Computed values

## Sn2NS (P4/mmm)
GGA-PBEsol results
theoretical band gap: 0.0 eV

## InGa3P4 (Cm), +2.4% (100) biaxial strain
GLLB-SC results
theoretical band gap: 1.6 eV

## Na3SbAs2Br2 (Fmm2), lattice parameters set to Na3SbAs2I2 values
r2SCAN+D3(BJ) results
theoretical band gap: 0.0 eV

## magnesium germanium nitride (P3m1), -2.25% (0001) biaxial strain
PBE0 results
theoretical band gap: 2.3 eV
experiment: MgGeN2 (Pna21): band gap = 4.28 eV (film, optical transmittance)